First-principles data

Q: What does rSCAN give for KBaTiNbO6 (space group F-43m) (remark: doubtful: it includes the strain energy of another functional's geometry)?
A: The formation energy per atom is -3.07 eV per atom.

When unstrained HfO2 (monoclinic, P21/c) is measured, the smallest direct gap is 5.61 eV (powder, 300 K, diffuse reflectance).
Task: estimate the HSE06@PBE result for monoclinic hafnium oxide (space group P21/c) (biaxial ε_∥ = -2.25%, (001) plane).
Answer: theoretical min. direct gap 6.110 eV

When ZnS0.5Te0.5 (alloy) is measured, the band gap is 2.36 eV.
Q: What does GW (G0W0@PBE) give for S1 Te1 Zn2 (space group P3m1)?
A: The theoretical band gap E_g is 1.12 eV.

Q: What does SevenNet-l3i5 (machine-learned potential) give for Ag1 Cu1 In1 (space group Imm2) (P = 3 GPa)?
A: The atomic volume is 16.9 Å^3/atom.